DFT results

evGW0@r2SCAN gives SO2 in Aea2 (at 2 GPa) a computed electronic band gap of 6.44 eV. As measured, unstrained AgCd2GaS4 (Pmn21) has a band gap of 2.15 eV (300 K). HSE gives AgCd2GaS4 in Pmn21 (-3% biaxial strain in the (001) plane) a computed electronic band gap of 2.17 eV. r2SCAN+rVV10 predicts that Pt3TaSe8 in C2/m (at 2 GPa) has a computed electronic band gap of 0.00 eV. r²SCAN gives AgLaAsF in P4/nmm a computed electronic band gap of 0.27 eV. MGGAC gives CoPbNaH6 in Cm a computed electronic band gap of 2.03 eV. LDA predicts that HfZr4Zn in P4/mmm has a computed electronic band gap of 0.00 eV. Experimentally, GeBi2Te4 (R-3m) has a band gap of 0.19 eV (trigonal). HSE gives GeBi2Te4 in R-3m a computed electronic band gap of 1.05 eV. GGA-PBEsol predicts that CuRh2ScB in P4/mmm has a computed electronic band gap of 0.00 eV.